formula & symmetry & experiment & functional & volume [Å³ per atom] \\
\hline
tetragonal RhIr & P4/mmm & - & DFT (PBEsol) & 14 \\
β-selenium(IV) oxide & Pmc21 & SeO2 (P42/mbc): volume 14.65 Å³/atom (173 K, diffraction) & SevenNet-0+D3(BJ) (machine-learned potential) & 15 \\